Relaxed structures from a DFT study of Bi on Dy's site in Dy2O3 (Ia-3)

They can include metastable forms and reference structures, such as a clean host or a free molecule. Learned potentials proposed many of the starting structures, and made any amorphous part.

A periodic cell (BiDy63O96), relaxed in r2SCAN with forces of up to 0.10 eV/Å left:
160
Lattice="-10.5989 -10.5989 0 -10.5989 0 -10.5989 0 -10.5989 -10.5989" pbc="T T T"
O -12.151 -12.004 -20.091
O -14.858 -14.409 -19.825
O -17.267 -16.941 -19.699
Dy -13.593 -15.902 -18.547
Dy -12.924 -10.589 -18.527
Dy -15.893 -13.247 -18.206
Dy -10.599 -7.942 -18.197
O -17.268 -14.852 -17.396
O -14.53 -11.641 -17.385
O -9.225 -9.552 -17.396
O -16.942 -19.699 -17.268
O -14.852 -17.396 -17.267
O -11.642 -12.094 -17.257
O -19.7 -17.268 -16.941
O -14.4 -14.526 -16.941
O -12.089 -9.224 -16.925
Dy -13.247 -18.206 -15.893
Dy -15.898 -15.898 -15.898
Dy -18.548 -13.593 -15.902
Dy -13.245 -12.905 -15.895
Dy -10.597 -10.603 -15.895
Dy -7.948 -8.289 -15.895
O -14.409 -19.826 -14.858
O -17.396 -17.268 -14.852
O -12.094 -14.525 -14.852
O -9.098 -11.971 -14.851
O -14.404 -9.225 -14.852
O -11.642 -17.385 -14.53
O -16.941 -14.4 -14.526
O -14.852 -12.094 -14.524
O -9.552 -9.102 -14.526
O -11.643 -6.795 -14.524
O -14.526 -16.941 -14.4
O -19.827 -14.858 -14.408
O -9.225 -14.853 -14.403
O -11.969 -11.643 -14.395
O -6.673 -9.555 -14.403
Dy -15.902 -18.548 -13.592
Dy -10.597 -13.248 -13.59
Dy -3.003 -10.599 -13.257
Dy -18.206 -15.894 -13.247
Dy -12.905 -15.895 -13.245
Dy -13.59 -10.597 -13.248
Dy -8.29 -10.598 -13.246
Dy -12.91 -5.303 -13.25
Dy -10.589 -18.527 -12.924
Dy -5.302 -13.25 -12.909
Dy -15.894 -13.246 -12.905
Dy -10.599 -7.951 -12.907
O -12.003 -20.09 -12.152
O -9.223 -16.926 -12.088
O -14.525 -14.852 -12.093
O -17.258 -11.643 -12.095
O -6.671 -11.645 -12.095
O -11.971 -9.553 -12.093
O -9.226 -6.346 -12.099
O -11.643 -14.395 -11.969
O -20.09 -12.15 -12.002
O -9.553 -12.094 -11.97
O -14.852 -9.098 -11.971
O -4.273 -9.108 -11.973
O -6.345 -6.794 -11.973
O -11.645 -3.802 -11.973
O -12.094 -17.258 -11.642
O -17.385 -14.531 -11.641
O -6.794 -14.525 -11.642
O -14.395 -11.97 -11.642
O -3.803 -11.973 -11.645
O -9.104 -9.227 -11.644
O -12.095 -6.671 -11.645
Dy -7.941 -18.196 -10.598
Dy -10.603 -15.895 -10.597
Dy -13.248 -13.59 -10.596
Dy -18.526 -12.925 -10.589
Dy -7.95 -12.907 -10.599
Dy -15.895 -10.597 -10.603
Dy -10.599 -10.599 -10.597
Dy -5.302 -10.6 -10.594
Dy -13.247 -8.29 -10.598
Dy -2.67 -8.273 -10.61
Dy -7.95 -7.608 -10.601
Dy -10.595 -5.303 -10.6
Dy -5.299 -5.3 -10.598
Dy -13.257 -3.002 -10.599
O -9.102 -14.527 -9.552
O -12.094 -11.971 -9.552
O -17.396 -9.226 -9.551
O -6.802 -9.228 -9.554
O -14.404 -6.673 -9.555
O -3.812 -6.668 -9.555
O -9.104 -3.937 -9.554
O -9.552 -17.396 -9.225
O -14.853 -14.404 -9.224
O -16.926 -12.089 -9.223
O -6.346 -12.1 -9.226
O -11.645 -9.104 -9.226
O -1.103 -9.051 -9.198
O -9.554 -6.802 -9.228
O -11.972 -14.852 -9.098
O -9.227 -11.645 -9.103
O -14.527 -9.552 -9.102
O -3.937 -9.555 -9.103
O -6.673 -6.346 -9.103
O -11.973 -4.273 -9.108
O -9.199 -1.103 -9.052
Dy -10.598 -13.247 -8.29
Dy -5.303 -7.952 -8.293
Dy -15.895 -7.948 -8.289
Dy -10.611 -2.67 -8.272
Dy -12.907 -10.599 -7.95
Dy -8.293 -5.303 -7.952
Dy -8.289 -15.896 -7.947
Dy -18.197 -10.6 -7.94
Dy -7.607 -10.601 -7.949
Dy -2.992 -5.304 -7.95
Dy -10.601 -7.949 -7.607
Dy -5.296 -2.65 -7.605
O -14.525 -11.642 -6.794
O -9.228 -9.555 -6.802
O -11.973 -6.345 -6.794
O -1.372 -6.341 -6.79
O -6.672 -4.256 -6.797
O -9.556 -14.404 -6.672
O -11.645 -12.095 -6.67
O -6.345 -9.104 -6.672
O -4.257 -6.798 -6.671
O -9.556 -3.812 -6.668
O -6.794 -11.973 -6.344
O -12.099 -9.226 -6.345
O -9.104 -6.673 -6.345
O -3.802 -3.93 -6.345
O -6.79 -1.372 -6.34
Dy -13.251 -12.91 -5.303
Dy -10.6 -10.595 -5.302
Dy -5.3 -10.6 -5.298
Dy -7.952 -8.293 -5.302
Dy -2.651 -7.605 -5.295
Dy -10.599 -5.299 -5.299
Dy -5.3 -5.3 -5.3
Dy -0.001 -5.301 -5.299
Dy -7.951 -2.991 -5.304
Dy -5.3 0 -5.299
O -9.108 -11.974 -4.273
O -6.798 -6.671 -4.256
O -1.498 -3.93 -4.256
O -9.554 -9.104 -3.938
O -6.345 -3.802 -3.93
O -4.258 -1.499 -3.931
O -11.972 -11.646 -3.802
O -6.668 -9.556 -3.811
O -3.931 -6.346 -3.802
Dy -10.598 -13.257 -3.002
Dy -5.304 -7.951 -2.991
Dy -8.273 -10.611 -2.67
Dy -7.605 -5.296 -2.65
O -3.932 -4.258 -1.498
O -6.34 -6.79 -1.372
O -9.051 -9.199 -1.101
Dy -5.3 -5.3 0.001
Bi -0.001 -0.003 -0.002

A periodic cell (BiDy63O96, charge -2), relaxed in r2SCAN:
160
Lattice="-10.5989 -10.5989 0 -10.5989 0 -10.5989 0 -10.5989 -10.5989" pbc="T T T"
Dy -15.89 -15.889 -21.194
O -12.251 -12.063 -19.919
O -14.851 -14.398 -19.835
O -17.253 -16.932 -19.693
Dy -13.59 -15.89 -18.566
Dy -12.932 -10.534 -18.522
Dy -15.885 -13.247 -18.215
Dy -10.623 -7.953 -18.226
O -17.264 -14.851 -17.392
O -14.533 -11.64 -17.375
O -9.225 -9.545 -17.397
O -16.932 -19.693 -17.254
O -14.851 -17.392 -17.264
O -11.631 -12.096 -17.208
O -19.692 -17.254 -16.931
O -14.395 -14.523 -16.943
O -12.076 -9.222 -16.863
Dy -13.247 -18.215 -15.885
Dy -21.194 -15.89 -15.889
Dy -15.895 -15.895 -15.895
Dy -18.565 -13.59 -15.889
Dy -13.245 -12.9 -15.893
Dy -10.588 -10.599 -15.901
Dy -7.949 -8.286 -15.905
O -14.398 -19.835 -14.851
O -17.392 -17.264 -14.851
O -12.091 -14.522 -14.854
O -14.408 -9.224 -14.855
O -9.091 -11.98 -14.849
O -11.64 -17.376 -14.533
O -16.943 -14.396 -14.523
O -14.854 -12.091 -14.522
O -9.542 -9.1 -14.525
O -11.645 -6.798 -14.526
O -14.523 -16.944 -14.396
O -19.835 -14.851 -14.398
O -9.224 -14.856 -14.408
O -11.967 -11.642 -14.382
O -6.673 -9.557 -14.401
Dy -15.889 -18.566 -13.59
Dy -10.598 -13.252 -13.593
Dy -13.593 -10.599 -13.252
Dy -8.294 -10.603 -13.253
Dy -12.908 -5.317 -13.252
Dy -18.215 -15.885 -13.247
Dy -12.899 -15.893 -13.245
Dy -2.964 -10.664 -13.206
Dy -10.534 -18.522 -12.932
Dy -5.316 -13.252 -12.908
Dy -15.893 -13.245 -12.9
Dy -10.601 -7.96 -12.914
O -12.063 -19.919 -12.25
O -9.222 -16.864 -12.076
O -14.521 -14.855 -12.091
O -19.918 -12.25 -12.063
O -6.708 -11.659 -12.104
O -17.207 -11.631 -12.097
O -11.973 -9.565 -12.098
O -9.222 -6.372 -12.113
O -11.641 -14.383 -11.967
O -9.565 -12.098 -11.973
O -14.849 -9.092 -11.98
O -4.301 -9.139 -11.973
O -6.341 -6.797 -11.976
O -11.623 -3.907 -12.002
O -12.103 -6.709 -11.659
O -12.096 -17.208 -11.631
O -17.375 -14.533 -11.64
O -6.798 -14.526 -11.645
O -14.382 -11.967 -11.641
O -3.906 -12.003 -11.624
O -9.109 -9.238 -11.649
Dy -13.206 -2.965 -10.664
Dy -7.953 -18.226 -10.623
Dy -10.599 -15.902 -10.589
Dy -13.251 -13.594 -10.598
Dy -7.96 -12.914 -10.601
Dy -15.901 -10.589 -10.599
Dy -10.604 -10.605 -10.604
Dy -5.323 -10.605 -10.602
Dy -13.253 -8.294 -10.602
Dy -2.676 -8.232 -10.612
Dy -7.953 -7.615 -10.611
Dy -10.602 -5.323 -10.605
Dy -5.31 -5.297 -10.602
Dy -18.521 -12.933 -10.535
O -12.098 -11.973 -9.565
O -6.835 -9.233 -9.554
O -14.401 -6.673 -9.557
O -3.843 -6.658 -9.556
O -9.097 -4.007 -9.578
O -9.099 -14.525 -9.542
O -17.397 -9.225 -9.544
O -9.544 -17.397 -9.225
O -14.856 -14.408 -9.224
O -16.864 -12.076 -9.222
O -6.371 -12.113 -9.223
O -11.648 -9.11 -9.237
O -9.553 -6.836 -9.233
O -11.98 -14.85 -9.092
O -9.237 -11.649 -9.109
O -4.007 -9.579 -9.097
O -14.524 -9.543 -9.099
O -1.318 -8.89 -9.089
O -6.685 -6.352 -9.113
O -11.973 -4.302 -9.139
O -9.09 -1.318 -8.892
Dy -10.602 -13.254 -8.294
Dy -5.319 -7.961 -8.3
Dy -15.905 -7.949 -8.286
Dy -10.612 -2.677 -8.232
Dy -18.226 -10.623 -7.953
Dy -12.914 -10.601 -7.96
Dy -7.615 -10.61 -7.953
Dy -8.3 -5.319 -7.961
Dy -2.996 -5.318 -7.953
Dy -8.286 -15.905 -7.949
Dy -10.61 -7.953 -7.615
Dy -5.297 -2.649 -7.603
O -14.526 -11.646 -6.798
O -9.232 -9.554 -6.836
O -11.976 -6.341 -6.797
O -1.376 -6.33 -6.779
O -6.678 -4.265 -6.81
O -9.556 -14.401 -6.673
O -11.659 -12.104 -6.709
O -6.351 -9.113 -6.685
O -4.265 -6.81 -6.678
O -9.555 -3.843 -6.658
O -12.113 -9.223 -6.371
O -9.113 -6.685 -6.351
O -3.812 -3.946 -6.353
O -6.797 -11.976 -6.341
O -6.779 -1.376 -6.33
Dy -13.252 -12.908 -5.317
Dy -15.889 -10.596 -5.292
Dy -10.604 -10.603 -5.323
Dy -5.297 -10.602 -5.31
Dy -7.96 -8.3 -5.319
Dy -2.648 -7.603 -5.297
Dy -10.602 -5.311 -5.297
Dy -5.309 -5.309 -5.309
Dy -7.953 -2.996 -5.317
O -9.138 -11.974 -4.302
O -6.81 -6.678 -4.264
O -1.517 -3.93 -4.26
O -9.578 -9.097 -4.007
O -12.002 -11.624 -3.907
O -6.353 -3.812 -3.945
O -4.26 -1.517 -3.931
O -6.658 -9.555 -3.843
O -3.945 -6.353 -3.812
Dy -10.663 -13.206 -2.964
Dy -5.317 -7.953 -2.996
Dy -8.232 -10.612 -2.676
Dy -7.603 -5.297 -2.649
O -3.93 -4.261 -1.517
O -6.33 -6.78 -1.376
O -8.891 -9.09 -1.318
Bi -0.412 -0.413 -0.412

A periodic cell (BiDy63O96, charge -1, atomic moments summing to 0.7 μB), relaxed in r2SCAN:
160
Lattice="-10.5989 -10.5989 0 -10.5989 0 -10.5989 0 -10.5989 -10.5989" pbc="T T T"
O -12.207 -12.041 -19.954
O -14.851 -14.404 -19.83
O -17.272 -16.948 -19.706
Dy -13.596 -15.9 -18.553
Dy -12.943 -10.567 -18.511
Dy -15.893 -13.251 -18.209
Dy -10.618 -7.962 -18.229
O -17.268 -14.857 -17.4
O -14.538 -11.649 -17.374
O -9.234 -9.557 -17.402
O -16.948 -19.706 -17.272
O -14.857 -17.401 -17.268
O -11.636 -12.096 -17.217
O -19.706 -17.272 -16.948
O -14.4 -14.528 -16.939
O -12.084 -9.219 -16.899
Dy -13.251 -18.209 -15.892
Dy -15.902 -15.902 -15.902
Dy -10.6 -15.899 -15.896
Dy -18.553 -13.596 -15.9
Dy -13.245 -12.905 -15.889
Dy -15.896 -10.6 -15.899
Dy -10.597 -10.599 -15.893
Dy -5.299 -10.597 -15.897
Dy -7.953 -8.291 -15.91
O -14.404 -19.83 -14.851
O -17.401 -17.268 -14.857
O -14.401 -9.222 -14.855
O -12.091 -14.52 -14.85
O -9.092 -11.972 -14.848
O -11.649 -17.374 -14.538
O -16.939 -14.4 -14.527
O -14.85 -12.091 -14.519
O -9.546 -9.098 -14.523
O -11.642 -6.792 -14.524
O -14.527 -16.939 -14.4
O -19.83 -14.851 -14.404
O -9.222 -14.855 -14.401
O -11.968 -11.641 -14.381
O -6.675 -9.554 -14.406
Dy -15.9 -18.553 -13.596
Dy -10.593 -13.247 -13.591
Dy -18.209 -15.892 -13.251
Dy -12.905 -15.889 -13.245
Dy -13.591 -10.593 -13.247
Dy -8.29 -10.598 -13.248
Dy -2.976 -10.606 -13.23
Dy -12.902 -5.297 -13.247
Dy -10.567 -18.511 -12.943
Dy -15.889 -13.245 -12.905
Dy -5.297 -13.247 -12.902
Dy -10.598 -7.951 -12.909
O -12.042 -19.953 -12.206
O -9.219 -16.899 -12.084
O -14.519 -14.85 -12.09
O -17.217 -11.636 -12.096
O -6.682 -11.65 -12.097
O -11.969 -9.554 -12.093
O -9.224 -6.353 -12.105
O -11.641 -14.381 -11.968
O -19.954 -12.207 -12.041
O -9.555 -12.093 -11.968
O -14.848 -9.092 -11.971
O -4.293 -9.116 -11.972
O -6.341 -6.794 -11.976
O -11.63 -3.828 -11.974
O -12.096 -17.217 -11.636
O -17.374 -14.538 -11.648
O -6.792 -14.524 -11.642
O -14.381 -11.968 -11.64
O -3.828 -11.975 -11.63
O -9.104 -9.228 -11.644
O -12.097 -6.682 -11.65
Dy -7.963 -18.23 -10.617
Dy -15.899 -15.896 -10.6
Dy -10.599 -15.893 -10.597
Dy -13.247 -13.591 -10.592
Dy -18.511 -12.943 -10.567
Dy -7.951 -12.909 -10.598
Dy -15.893 -10.597 -10.599
Dy -10.598 -10.598 -10.598
Dy -5.308 -10.598 -10.594
Dy -13.248 -8.29 -10.598
Dy -2.679 -8.243 -10.612
Dy -7.949 -7.606 -10.605
Dy -15.897 -5.299 -10.597
Dy -10.594 -5.308 -10.598
Dy -13.23 -2.977 -10.606
O -12.093 -11.968 -9.554
O -17.402 -9.234 -9.556
O -6.818 -9.227 -9.553
O -14.406 -6.675 -9.554
O -9.096 -3.977 -9.556
O -9.098 -14.523 -9.545
O -3.824 -6.656 -9.546
O -9.557 -17.402 -9.234
O -14.855 -14.401 -9.222
O -16.899 -12.084 -9.219
O -6.353 -12.105 -9.224
O -11.645 -9.104 -9.228
O -1.218 -9.016 -9.174
O -9.553 -6.818 -9.227
O -11.972 -14.848 -9.092
O -9.228 -11.645 -9.104
O -3.977 -9.557 -9.096
O -14.524 -9.546 -9.098
O -6.677 -6.345 -9.107
O -11.973 -4.293 -9.116
O -9.174 -1.219 -9.016
Dy -10.598 -13.248 -8.289
Dy -15.91 -7.953 -8.291
Dy -5.311 -7.951 -8.29
Dy -10.613 -2.679 -8.243
Dy -8.291 -15.91 -7.953
Dy -18.23 -10.618 -7.962
Dy -12.909 -10.598 -7.951
Dy -8.291 -5.311 -7.951
Dy -7.606 -10.605 -7.949
Dy -2.992 -5.302 -7.947
Dy -10.605 -7.949 -7.606
Dy -5.295 -2.648 -7.599
O -14.524 -11.642 -6.792
O -9.227 -9.553 -6.818
O -11.976 -6.341 -6.794
O -1.373 -6.343 -6.793
O -6.67 -4.259 -6.797
O -9.554 -14.406 -6.675
O -11.65 -12.097 -6.682
O -6.345 -9.108 -6.676
O -4.26 -6.797 -6.67
O -9.546 -3.824 -6.656
O -12.105 -9.224 -6.353
O -6.794 -11.976 -6.341
O -9.108 -6.677 -6.345
O -3.8 -3.93 -6.342
O -6.793 -1.372 -6.343
Dy -10.597 -15.897 -5.299
Dy -13.247 -12.902 -5.297
Dy -10.598 -10.594 -5.308
Dy -7.951 -8.29 -5.311
Dy -2.648 -7.599 -5.295
Dy -5.298 -5.297 -5.296
Dy -7.947 -2.992 -5.302
O -9.116 -11.972 -4.293
O -6.797 -6.67 -4.259
O -1.498 -3.924 -4.255
O -9.557 -9.096 -3.977
O -6.342 -3.799 -3.929
O -4.255 -1.498 -3.924
O -11.974 -11.63 -3.828
O -6.656 -9.546 -3.824
O -3.93 -6.342 -3.8
Dy -10.606 -13.23 -2.976
Dy -5.301 -7.947 -2.992
Dy -8.244 -10.613 -2.679
Dy -7.599 -5.295 -2.647
O -3.925 -4.255 -1.498
O -6.343 -6.794 -1.372
O -9.016 -9.175 -1.218
Bi -0.144 -0.144 -0.144

A periodic cell (BiDy63O96, charge +1, atomic moments summing to 0.9 μB), relaxed in r2SCAN:
160
Lattice="-10.5989 -10.5989 0 -10.5989 0 -10.5989 0 -10.5989 -10.5989" pbc="T T T"
O -12.092 -11.96 -20.171
O -14.851 -14.399 -19.831
O -17.272 -16.941 -19.702
Dy -13.592 -15.894 -18.545
Dy -12.922 -10.599 -18.518
Dy -15.901 -13.249 -18.208
Dy -10.577 -7.935 -18.189
O -17.272 -14.85 -17.394
O -14.525 -11.64 -17.396
O -9.223 -9.554 -17.397
O -16.941 -19.702 -17.272
O -14.85 -17.394 -17.272
O -11.651 -12.099 -17.287
O -12.096 -9.226 -16.962
O -19.702 -17.272 -16.942
O -14.406 -14.524 -16.943
Dy -13.249 -18.208 -15.9
Dy -15.9 -15.9 -15.9
Dy -18.545 -13.592 -15.894
Dy -13.25 -12.912 -15.895
Dy -10.596 -10.603 -15.897
Dy -7.944 -8.291 -15.89
O -14.399 -19.831 -14.851
O -12.098 -14.528 -14.853
O -9.104 -11.971 -14.855
O -14.401 -9.226 -14.857
O -17.394 -17.272 -14.85
O -11.64 -17.396 -14.525
O -16.943 -14.406 -14.524
O -14.853 -12.098 -14.528
O -9.556 -9.105 -14.53
O -11.645 -6.797 -14.53
O -14.524 -16.943 -14.406
O -19.831 -14.852 -14.399
O -9.226 -14.857 -14.401
O -11.971 -11.645 -14.408
O -6.668 -9.552 -14.4
Dy -15.894 -18.544 -13.592
Dy -10.598 -13.25 -13.59
Dy -3.008 -10.621 -13.263
Dy -12.907 -5.307 -13.253
Dy -18.207 -15.9 -13.249
Dy -12.912 -15.895 -13.25
Dy -13.59 -10.598 -13.25
Dy -8.29 -10.599 -13.247
Dy -10.599 -18.518 -12.922
Dy -5.307 -13.253 -12.907
Dy -15.895 -13.25 -12.912
Dy -10.599 -7.95 -12.907
O -11.96 -20.17 -12.092
O -9.226 -16.962 -12.096
O -14.528 -14.853 -12.098
O -17.287 -11.651 -12.099
O -6.667 -11.642 -12.092
O -11.972 -9.553 -12.095
O -9.226 -6.342 -12.093
O -11.645 -14.408 -11.971
O -20.171 -12.092 -11.961
O -9.553 -12.095 -11.972
O -14.855 -9.104 -11.971
O -4.235 -9.102 -11.971
O -6.34 -6.796 -11.972
O -11.644 -3.801 -11.975
O -12.099 -17.287 -11.651
O -17.396 -14.525 -11.64
O -6.797 -14.53 -11.645
O -14.408 -11.971 -11.645
O -3.801 -11.975 -11.644
O -9.102 -9.225 -11.645
O -12.092 -6.667 -11.642
Dy -7.934 -18.189 -10.577
Dy -10.603 -15.897 -10.596
Dy -13.25 -13.59 -10.598
Dy -18.518 -12.922 -10.599
Dy -7.951 -12.907 -10.599
Dy -15.897 -10.596 -10.603
Dy -10.598 -10.598 -10.598
Dy -5.301 -10.602 -10.594
Dy -13.247 -8.29 -10.599
Dy -2.68 -8.276 -10.599
Dy -7.947 -7.607 -10.6
Dy -10.594 -5.301 -10.602
Dy -5.299 -5.299 -10.598
Dy -13.263 -3.009 -10.62
O -9.105 -14.53 -9.556
O -12.095 -11.972 -9.553
O -17.397 -9.223 -9.554
O -6.79 -9.226 -9.553
O -14.4 -6.668 -9.552
O -3.801 -6.673 -9.557
O -9.099 -3.91 -9.546
O -9.554 -17.397 -9.223
O -14.857 -14.401 -9.226
O -16.963 -12.096 -9.226
O -6.342 -12.093 -9.227
O -11.644 -9.102 -9.225
O -1.027 -9.106 -9.238
O -9.553 -6.79 -9.226
O -11.971 -14.855 -9.104
O -9.225 -11.645 -9.102
O -14.53 -9.556 -9.105
O -3.91 -9.547 -9.098
O -6.669 -6.344 -9.099
O -11.971 -4.235 -9.102
O -9.238 -1.027 -9.106
Dy -10.599 -13.247 -8.29
Dy -15.89 -7.945 -8.291
Dy -5.302 -7.948 -8.286
Dy -10.599 -2.68 -8.276
Dy -12.907 -10.599 -7.951
Dy -8.29 -15.89 -7.945
Dy -18.189 -10.577 -7.934
Dy -7.607 -10.6 -7.947
Dy -8.286 -5.302 -7.948
Dy -2.99 -5.297 -7.948
Dy -10.6 -7.947 -7.607
Dy -5.303 -2.653 -7.605
O -14.53 -11.645 -6.797
O -9.227 -9.553 -6.79
O -11.971 -6.34 -6.796
O -1.366 -6.346 -6.798
O -6.673 -4.254 -6.791
O -9.552 -14.4 -6.668
O -11.641 -12.092 -6.667
O -6.344 -9.099 -6.669
O -4.255 -6.792 -6.673
O -9.557 -3.802 -6.673
O -6.796 -11.972 -6.34
O -12.093 -9.226 -6.342
O -9.099 -6.669 -6.344
O -3.804 -3.926 -6.347
O -6.798 -1.366 -6.346
Dy -13.253 -12.907 -5.308
Dy -10.602 -10.594 -5.301
Dy -5.299 -10.598 -5.299
Dy -7.948 -8.286 -5.302
Dy -2.653 -7.605 -5.303
Dy -10.598 -5.299 -5.299
Dy -5.298 -5.298 -5.298
Dy 0.001 -5.299 -5.3
Dy -7.948 -2.989 -5.297
Dy -5.299 0.001 -5.299
O -6.792 -6.673 -4.254
O -1.495 -3.926 -4.257
O -9.102 -11.971 -4.235
O -9.547 -9.099 -3.91
O -6.347 -3.804 -3.926
O -4.256 -1.496 -3.926
O -11.975 -11.644 -3.801
O -6.673 -9.557 -3.802
O -3.926 -6.348 -3.804
Dy -10.62 -13.263 -3.009
Dy -5.297 -7.948 -2.989
Dy -8.276 -10.599 -2.68
Dy -7.605 -5.303 -2.653
O -3.926 -4.256 -1.496
O -6.346 -6.798 -1.366
O -9.106 -9.238 -1.027
Dy -5.299 -5.299 0.001
Bi 0 0 0

A periodic cell (BiDy31O48, charge +2), relaxed in HSE06:
80
Lattice="0 0 -10.5989 0 10.5989 0 10.5989 0 0" pbc="T T T"
Dy 7.92 2.31 -10.588
Dy 2.667 3.007 -10.558
O 9.194 9.302 -9.704
O 3.822 1.378 -9.559
O 6.814 3.928 -9.56
O 1.498 6.707 -9.553
O 9.699 1.403 -9.305
O 1.041 3.823 -9.223
O 6.342 6.814 -9.242
O 4.199 9.101 -9.231
O 1.296 9.7 -9.198
O 6.707 1.048 -9.102
O 3.926 4.256 -9.099
O 9.228 6.399 -9.103
Dy 5.312 2.661 -8.285
Dy 0.012 7.921 -8.291
Dy 3.006 0.043 -7.933
Dy 2.315 5.313 -7.94
Dy 7.608 5.317 -7.946
Dy 8.288 10.584 -7.923
Dy 0.043 2.668 -7.594
Dy 5.281 7.943 -7.611
O 1.377 1.042 -6.778
O 9.239 4.255 -6.817
O 3.92 6.351 -6.791
O 6.669 9.558 -6.818
O 4.255 1.502 -6.674
O 6.35 3.81 -6.681
O 1.04 6.815 -6.673
O 9.55 9.099 -6.71
O 9.1 1.37 -6.402
O 6.787 6.677 -6.354
O 1.501 3.927 -6.345
O 3.783 9.239 -6.347
Dy 5.298 -0.001 -5.301
Dy 10.597 -0.001 -5.302
Dy 2.661 2.316 -5.288
Dy 7.942 2.99 -5.32
Dy 5.298 5.299 -5.302
Dy 10.597 5.3 -5.302
Dy 2.654 7.609 -5.284
Dy 7.936 8.282 -5.317
O 6.813 1.359 -4.257
O 9.094 6.672 -4.258
O 3.809 3.921 -4.25
O 1.497 9.229 -4.202
O 1.047 1.499 -3.894
O 9.557 3.783 -3.931
O 4.247 6.788 -3.924
O 6.342 9.095 -3.929
O 3.927 1.041 -3.786
O 6.676 4.247 -3.813
O 1.358 6.343 -3.787
O 9.219 9.556 -3.825
Dy 5.316 2.655 -2.992
Dy 10.555 7.93 -3.011
Dy 2.309 0.013 -2.68
Dy 2.989 5.282 -2.657
Dy 8.281 5.284 -2.664
Dy 7.589 10.555 -2.671
Dy 10.583 2.677 -2.312
Dy 5.283 7.938 -2.319
O 1.369 4.199 -1.501
O 6.671 6.343 -1.506
O 3.89 9.551 -1.502
O 9.301 0.897 -1.406
O 6.398 1.498 -1.372
O 4.254 3.784 -1.362
O 9.555 6.776 -1.382
O 0.896 9.195 -1.3
O 9.098 3.891 -1.051
O 3.782 6.67 -1.043
O 6.775 9.219 -1.045
O 1.403 1.297 -0.901
Bi -0.001 0 -0.002
Dy 5.298 -0.001 -0.003
Dy 5.299 5.3 -0.003
Dy 10.597 5.299 -0.003
Dy 7.929 7.59 -0.045
Dy 2.677 8.289 -0.016

A periodic cell (BiDy31O48, charge +1, net moment 1 μB), relaxed in HSE06 with forces of up to 0.12 eV/Å left:
80
Lattice="0 0 -10.5989 0 10.5989 0 10.5989 0 0" pbc="T T T"
Dy 2.666 2.994 -10.585
O 3.81 1.367 -9.562
O 6.806 3.924 -9.565
O 1.5 6.677 -9.556
O 9.129 9.251 -9.605
O 9.601 1.466 -9.264
O 1.048 3.801 -9.234
O 6.347 6.797 -9.242
O 4.236 9.095 -9.235
O 6.686 1.045 -9.11
O 3.931 4.25 -9.108
O 9.23 6.358 -9.11
O 1.345 9.591 -9.134
Dy 5.306 2.65 -8.291
Dy 0.004 7.921 -8.287
Dy 2.318 5.296 -7.95
Dy 7.611 5.3 -7.952
Dy 3.003 0.016 -7.944
Dy 8.28 10.591 -7.936
Dy 0.025 2.657 -7.606
Dy 5.296 7.939 -7.616
O 1.375 1.038 -6.799
O 9.236 4.249 -6.81
O 3.928 6.342 -6.803
O 6.671 9.551 -6.811
O 4.258 1.493 -6.678
O 6.35 3.799 -6.681
O 1.045 6.798 -6.677
O 9.552 9.097 -6.692
O 9.105 1.366 -6.373
O 1.501 3.922 -6.351
O 6.797 6.668 -6.354
O 3.799 9.227 -6.351
Dy 2.659 2.31 -5.303
Dy 7.947 2.984 -5.314
Dy 0.003 5.293 -5.307
Dy 5.301 5.293 -5.308
Dy 2.658 7.601 -5.3
Dy 7.946 8.278 -5.312
Dy 0.002 10.593 -5.306
Dy 5.303 10.594 -5.307
O 6.806 1.359 -4.262
O 3.807 3.92 -4.259
O 9.103 6.665 -4.263
O 1.5 9.221 -4.242
O 1.054 1.49 -3.923
O 9.559 3.789 -3.938
O 4.255 6.788 -3.933
O 6.346 9.094 -3.936
O 3.932 1.035 -3.803
O 6.676 4.246 -3.812
O 1.367 6.338 -3.804
O 9.229 9.548 -3.815
Dy 5.309 2.648 -3
Dy 10.579 7.931 -3.007
Dy 2.993 5.287 -2.663
Dy 8.287 5.289 -2.663
Dy 2.323 10.595 -2.678
Dy 7.602 10.571 -2.671
Dy 0.001 2.665 -2.329
Dy 5.299 7.937 -2.322
O 9.259 0.996 -1.481
O 1.374 4.228 -1.505
O 6.674 6.337 -1.506
O 3.918 9.543 -1.504
O 6.367 1.491 -1.379
O 4.258 3.79 -1.374
O 9.557 6.785 -1.38
O 1.004 9.12 -1.35
O 9.105 3.909 -1.058
O 3.799 6.662 -1.05
O 6.794 9.22 -1.052
O 1.475 1.337 -1.009
Dy 7.931 2.314 -0.005
Dy 0.003 5.294 -0.008
Dy 5.302 5.293 -0.008
Dy 7.939 7.594 -0.029
Dy 2.673 8.271 -0.01
Bi 0.002 10.592 -0.009
Dy 5.303 10.592 -0.007
